RaTe (space group Pm-3m)
functional: r²SCAN+rVV10
G-modulus: 19 GPa
Young's modulus of elasticity: 49 GPa

NiHf2 (space group I4/mcm), (101) surface, spin-restricted
functional: r²SCAN
work function: 3.7 eV

HfSiTe (space group P4/ncc)
functional: r²SCAN+D4
average volume per atom: 24 Å³/atom
experiment: HfSiTe (P4/nmm): volume = 21.84 Å³/atom (diffraction)

monazite-type LaAsO4 (space group P21/c), (010) surface
functional: r²SCAN
semilocal ionisation potential IP = E_vac − EV: 7.56 eV
electron affinity Eea calculated with a semilocal XC functional: 2.42 eV